{"formula": "intermetallic ScMn6Sn6", "sg": "P6/mmm", "xc": "PBE", "a [Å]": 5.407, "unit-cell edge length c [Å]": 8.949, "theoretical density [g cm⁻³]": 7.966, "nearest-neighbor distance averaged over all atoms [Å]": 2.742, "experimental value": "a = 5.489, c = 8.989 Å"}